DFT results

B₆Mg₄O₁₂Te in I4̄3m | first-order quasi-harmonic phonons in HSE06 (with r2SCAN's k-mesh correction) | volume at 300 K with vibrations by HSE06: 10.42 Å³ per atom | share of the positive part of the expansion at 300 K that modes with a negative Grüneisen parameter cancel, by HSE06: 23 % | thermal expansion along a at 300 K by HSE06: 2.6 10⁻⁶/K | thermal expansion along b at 300 K by HSE06: 2.6 10⁻⁶/K | thermal expansion along c at 300 K by HSE06: 2.6 10⁻⁶/K | lowest thermal expansion in any direction at 300 K by HSE06: 2.6 10⁻⁶/K
GeMnO₄ in Cmmm | hybrid HSE06, at 300 K with vibrations | volume at 300 K with vibrations by HSE06: 9.30 Å³ per atom
copper | first-order quasi-harmonic phonons in HSE06 (with r2SCAN's k-mesh correction) | volume at 300 K with vibrations by HSE06: 12.20 Å³ per atom | share of the positive part of the expansion at 300 K that modes with a negative Grüneisen parameter cancel, by HSE06: 0.00 %; vs measured: volume = 11.81 Å³/atom (diffraction)
AlNbO₃ in Pmn2₁ | first-order quasi-harmonic phonons in HSE06 (with r2SCAN's k-mesh correction) | volume at 300 K with vibrations by HSE06: 10.96 Å³ per atom | share of the positive part of the expansion at 300 K that modes with a negative Grüneisen parameter cancel, by HSE06: 24 %
B20 osmium monosilicide | first-order quasi-harmonic phonons in HSE06 (with r2SCAN's k-mesh correction) | volume at 300 K with vibrations by HSE06: 13.38 Å³ per atom | share of the positive part of the expansion at 300 K that modes with a negative Grüneisen parameter cancel, by HSE06: 0.00 %; vs measured: volume = 13.22 Å³/atom (diffraction)
ordered Ga₀.₂₅Al₀.₇₅N in P4̄3m | first-order quasi-harmonic phonons in HSE06 (with r2SCAN's k-mesh correction) | volume at 300 K with vibrations by HSE06: 10.73 Å³ per atom | share of the positive part of the expansion at 300 K that modes with a negative Grüneisen parameter cancel, by HSE06: 3 % | thermal expansion along a at 300 K by HSE06: 3.1 10⁻⁶/K | thermal expansion along b at 300 K by HSE06: 3.1 10⁻⁶/K | thermal expansion along c at 300 K by HSE06: 3.1 10⁻⁶/K | lowest thermal expansion in any direction at 300 K by HSE06: 3.1 10⁻⁶/K
hafnium silicate in I4₁/amd | first-order quasi-harmonic phonons in HSE06 (with r2SCAN's k-mesh correction) | volume at 300 K with vibrations by HSE06: 10.86 Å³ per atom | share of the positive part of the expansion at 300 K that modes with a negative Grüneisen parameter cancel, by HSE06: 14 %; vs measured: volume = 10.73 Å³/atom (diffraction)
La2ThSi6CN10 in Cmm2 | first-order quasi-harmonic phonons in HSE06 (with r2SCAN's k-mesh correction) | volume at 300 K with vibrations by HSE06: 12.72 Å³ per atom | share of the positive part of the expansion at 300 K that modes with a negative Grüneisen parameter cancel, by HSE06: 2 %
BeO₈Si₂Zn₃ in R3 | first-order quasi-harmonic phonons in HSE06 (with r2SCAN's k-mesh correction) | volume at 300 K with vibrations by HSE06: 11.56 Å³ per atom | share of the positive part of the expansion at 300 K that modes with a negative Grüneisen parameter cancel, by HSE06: 34 %